Calculated properties

Within rev-vdW-DF2, Nb2GaC (P63/mmc) is found to have a density of states within about 0.4 eV of the Fermi level of 0.386 states/eV per atom.
Within r2SCAN, Al₂Ga₄PN₅ (P1) (remark: doubtful: it includes the strain energy of another functional's geometry) is found to have an energy of mixing from Ga6PN5 and Al6PN5 in the Cm structure of 11.81 meV/atom.
Within r2SCAN, a neutral Sn-on-Ge antisite (4-fold site) in SnGe4SiN8 (C2/m) (28-atom cell, from the pure elements) is found to have a formation energy of 0.72 eV.
Within PBEsol, BaZrO₂(11-20) (R3m) (7.5 Å thick film) is found to have a density of states within about 0.2 eV of the Fermi level of 0.660 states/eV per atom.
P substituting for Se (next to 2 Mo and 1 W) in WMoS3Se (Pm) (1 in 4) was studied in PBE+D3(BJ), where its substitution energy equals 1.27 eV.
Within PET-OMat-S (machine-learned potential), Be₃ZnS₂Se₂ (R3m) is found to have a formation energy of -0.84 eV/atom.
Within PBEsol, a free-standing 2D crystal of B₆P₅N is found to have an ionization energy of 5.19 eV.
Within PBEsol, wurtzite SiGe(10-10) (hydrogen-terminated film, 6.8 Å thick) is found to have an electron affinity of 3.36 eV.
Ti₃CrN₄ (P4/mmm) was studied in SCAN, where its density of states within about 0.4 eV of the Fermi level equals 0.531 states/eV per atom, its spin polarisation near the Fermi level equals -3.30 % and its largest spin moment on one atom equals 0.361 μB.
tetragonal chromium monoboride(1 1 0) (4.1 Å thick film) was studied in PBEsol (remark: doubtful), where its mean distance to the nearest neighbour equals 1.893 Å, its distance between the film's outermost nuclei equals 2.575 Å and its shortest distance between two atoms equals 1.698 Å.
TiMo (Cmme) was studied in LDA, where its volume equals 15.4 Å³/atom.
Sb substituting for Si (next to 4 Hf, 2 Si and 3 Ti) in HfTiSi2 (P21/m) (1 in 16) was studied in PBE, where its substitution energy equals 2.08 eV.
Within RPBE, InAlPAs(0 1 0) (Cc) (12.2 Å thick film) (remark: doubtful: it includes the strain energy of another functional's geometry) is found to have a surface energy of 0.52 J/m2.
The neutral Cuᵢ defect in ScZnInO₄ (R3m) (28-atom supercell) was studied in PBE, where its largest shift of a host atom equals 0.513 Å.
Sc₄SbAs₃Se₈Te₄ (R3m) was studied in PBE+D3(BJ), where its mean electron effective mass equals 0.63 m_e.
Within HSE06, the (11-20) surface of Al2AsBi (R3m) (4.2 Å film) is found to have an electron affinity of 3.32 eV.
Mn3Ga (P63/mmc) was studied in SevenNet-0 (machine-learned potential), where its formation energy equals 0.01 eV/atom.
Within PBEsol, In₆P₅As (C222) is found to have a bulk modulus of 66 GPa.
Within HSEsol, 2H-copper indium oxide (P6₃/mmc) is found to have a calculated widest gap near the Fermi level of 1.753 eV and a calculated gap between filled and empty levels of 1.753 eV.
Within optB88-vdW, a thin film exposing the (11-20) face of Y₂ScAlO₆ (~8 Å thick, outermost O replaced by S) is found to have an ionization energy of 7.46 eV.
Within r2SCAN, Mg₂La₁₂InPb (P1) is found to have a formation energy of -0.21 eV/atom.
Cr3S4-type tricobalt tetraselenide was studied in LDA, where its volume equals 15.4 Å³/atom. Measurements on it find a volume of 16.29 Å³/atom (diffraction).
fcc nickel(1 1 0) (11.2 Å thick film) was studied in PBE, where its work function equals 4.50 eV. In experiments on it, the work function is 5.04 eV (fcc, single crystal, (110) face, photoemission).
Within PBE, the Co(Pd) defect in pyrite-type palladium diselenide (sublattice concentration 1/8) is found to have a lattice constant a of 6.214 Å, a mean distance from the doped site to its 6 nearest neighbours of 2.439 Å and a change in volume per atom of -2.576 %.